Simulation summary

InGaSeS₂ (Cmc2₁) was studied in a Pourbaix diagram (r2SCAN+rVV10, with tabulated energies of ions and oxides), where its highest atomic fraction in aqueous or gaseous species (excluding O and H atoms) at pH 7 over the potential range −0.7 to 0.7 V equals 60 %, its Pilling–Bedworth ratio for the O-containing solids formed at the material's least stable point from −0.7 to 0.7 V at pH 7 equals 0.8 and its maximum Pourbaix decomposition energy at pH 7 from −0.7 to 0.7 V equals 1.91 eV/atom.
Gd₃AgGa₅ (R32) was studied in DFT-r2SCAN, where its maximum magnetic moment on an individual atom equals 7.18 Bohr magnetons, its saturation magnetization equals 1.35 T, its absolute spin polarisation at the Fermi level equals 8 % and its min(E_non-FM) − EFM equals 11 meV per magnetic atom.
Within r2SCAN linear response, Mg₂VO₃ (Imm2) (transition: Curie) is found to have a Weiss temperature from linear-response exchange parameters of -1114 K.
Within r2SCAN+U, K2Ni3F9 (P-3m1) is found to have a ρ_calc of 3.90 g cm⁻³, an E_hull (compound itself excluded from the hull) of 43 meV atom⁻¹ and a D(EF) of 0.14 per eV per atom.
SrH₂ (Fm3̄m) (gap: HSE06, wavelength: 589, thickness: 500) was studied in an independent-particle absorption spectrum (r2SCAN, shifted to HSE06's gap), where its theoretical absorption onset offset E_onset − Eg equals 2.26 eV, its polarization anisotropy of the absorption onset equals 0.00 eV, its optical absorption coefficient α at 589 nm equals 0.00 per μm, its photovoltaic efficiency limit for an absorber thickness of 500 nm equals 0.0 %, its real part of the complex refractive index at 589 nm equals 1.83 and its refractive-index anisotropy at 589 nm equals 0.000.
Fe₂Pt (I4₁/amd) was studied in DFT-r2SCAN, where its cell volume per atom equals 13 Å³ per atom.
Within HSEsol, SrAl₂TeSe₃ (C2) is found to have a theoretical minimum vertical gap between the valence and conduction bands of 3.54 eV, a theoretical Eg (with SOC) of 3.30 eV, a ρ_calc of 4.35 g cm⁻³ and an E_hull (compound itself excluded from the hull) of 33 meV atom⁻¹.
Within DFT-r2SCAN, Cr₂TiO₆ (P4₂/mnm) is found to have a maximum magnetic moment on an individual atom of 1.80 Bohr magnetons, a saturation magnetization of 0.53 T, an absolute spin polarisation at the Fermi level of 100 % and a min(E_non-FM) − EFM of 53.4 meV per magnetic atom.
Within DFT-r2SCAN, ZrGeAs (P4/nmm) is found to have a ρ_calc of 6.98 g cm⁻³, an E_hull (compound itself excluded from the hull) of 73 meV atom⁻¹, a cohesive energy per atom of 4.96 eV/atom and a D(EF) of 0.30 per eV per atom.
Within DFT-r2SCAN, ZrO2 (P42/nmc) is found to have a theoretical band gap volume deformation potential of -0.77 eV, a bandgap shift per unit pressure of 4.3 meV per GPa and a theoretical change in the minimum direct gap per unit volumetric strain of -1.05 eV.
trirutile Fe₂TeO₆ was studied in r2SCAN+U+rVV10, where its maximum magnetic moment on an individual atom equals 4.01 Bohr magnetons, its saturation magnetization equals 0.00 T and its min(E_non-FM) − EFM equals -88 meV per magnetic atom. As measured, it has an ordered moment of 4.35 μB (for Fe, roughly, at 3 K, by neutron diffraction, on a polycrystal).
Within DFT-PBE, AgAuF9 (P1) is found to have a maximum magnetic moment on an individual atom of 0.47 Bohr magnetons, a saturation magnetization of 0.00 T and a min(E_non-FM) − EFM of 0.0 meV per magnetic atom.